Calculated properties

## MgGeSi2P4 (space group I-4)
PBEsol results
density of electronic states g(E) within roughly 0.2 eV on either side of the Fermi level: 0.221 states/eV per atom

## MnPO3, two-dimensional (2D) nanosheet
PBE results
remark: not the ground state
average in-plane Young's modulus of the sheet: 65.81 N/m

## BaCa2PbO (space group P4/mmm), +0.5% biaxial strain in the (100) plane
RPBE results
calculated energy band gap: 0.00 eV

## CoCl2 (space group C2/m)
r²SCAN0 results
remark: not the ground state
maximum spin magnetic moment on a single atom: 2.724 Bohr magnetons
lab value: CoCl2 (rhombohedral, R-3m): ordered moment = 3.1 μB (for Co, neutron diffraction)

## Sc2SSeTe, sheet
LDA results
VBM depth below vacuum: 5.78 eV

## GaAl2P2As (space group P3m1)
PBE results
E_f: -0.50 eV/atom

## InGa3Al2N6 (space group P3m1)
PET-OMAD-S (machine-learned potential) results
lowest Γ-point phonon frequency excluding acoustic modes (imaginary reported as negative): 65.79 cm⁻¹

## Na6GaAlF12 (space group R-3m)
PET-MAD-S 1.6 (machine-learned potential) results
E_f: -3.16 eV/atom

## FeNbAs2Cl2 (space group P-6m2), +2% biaxial strain in the (0001) plane, other dimensions held
r²SCAN+rVV10 results
density of electronic states g(E) within roughly 0.2 eV on either side of the Fermi level: 0.583 states/eV per atom
DOS spin polarization near EF: -19.77 %
maximum spin magnetic moment on a single atom: 2.267 Bohr magnetons

## PbCdSSe (space group R3m)
PET-OMat-S (machine-learned potential) results
remark: without LO-TO splitting
top zone-centre optical mode: 217 cm⁻¹

## La3YN (space group Pm-3m)
MACE-MPA-0 (machine-learned potential) results
K0: 48 GPa

## AlCu (space group R-3m), +2.4% biaxial strain in the (10-10) plane, other dimensions held
EAM (force field) results
strain energy: 15.32 meV/atom
mean biaxial stress (tension positive): 7.545 GPa

## Pt3TeSe5 (space group P3m1)
LDA (VWN) results
density of electronic states g(E) within roughly 0.2 eV on either side of the Fermi level: 0.303 states/eV per atom

## Fe3RhCo2 (space group Pmma), -0.8% uniaxial strain along [001]
PBE results
density of electronic states g(E) within roughly 0.4 eV on either side of the Fermi level: 0.822 states/eV per atom
DOS spin polarization near EF: -57.72 %
maximum spin magnetic moment on a single atom: 2.964 Bohr magnetons
strain energy: 0.318 meV/atom
uniaxial stress (tension positive): -0.917 GPa

## TiSi5C6 (space group P3m1), +1% uniaxial strain along [11-20]
PBE results
calculated minimum vertical band gap: 1.422 eV

## GaN, +1.5% biaxial strain in the (11-20) plane
GFN1-xTB (tight binding) results
V/N: 13.2 Å3/atom
lab value: unstrained GaN (P63mc): volume = 11.52 Å³/atom (diffraction)

## In5P3As2 (space group Cm), +2.4% uniaxial strain along [010], other dimensions held
GFN1-xTB (tight binding) results
strain energy: 4.461 meV/atom
uniaxial stress (tension positive): 2.168 GPa

## Pb2TiSnO6 (space group Pmm2), at 8 GPa
PW91 results
calculated minimum vertical band gap: 2.540 eV

## CrAs (space group P6_3/mmc)
PBE results
V/N: 16.2 Å3/atom
lab value: CrAs (Pnma): volume = 15.57 Å³/atom (diffraction)

## HfNbTi2O8 (space group Cmm2), at 10 GPa
PBEsol results
remark: doubtful
density of electronic states g(E) within roughly 0.4 eV on either side of the Fermi level: 0.348 states/eV per atom
DOS spin polarization near EF: 26.74 %

## MoCoZn2 (space group P4/mmm)
PBE results
lattice parameter along the a axis: 2.615 Å
lattice parameter c: 7.961 Å
density ρ: 8.715 g/cm^3
mean nearest-neighbor separation: 2.608 Å
minimum first-shell distance around Mo: 2.615 Å
distance from molybdenum to the furthest atom in its first coordination sphere: 2.831 Å

## MgY (space group P-6m2)
PBEsol results
density ρ: 3.441 g/cm^3
mean nearest-neighbor separation: 3.303 Å
lattice parameter along the a axis: 3.397 Å
lattice parameter c: 16.40 Å
d_min(Mg–any atom): 3.211 Å

## Cs2CrCl4 (space group I4/mmm)
PBE results
calculated energy band gap: 0.00 eV

## Si5Ge3 (space group P-43m)
PBE results
effective mass of electrons: 0.33 m_e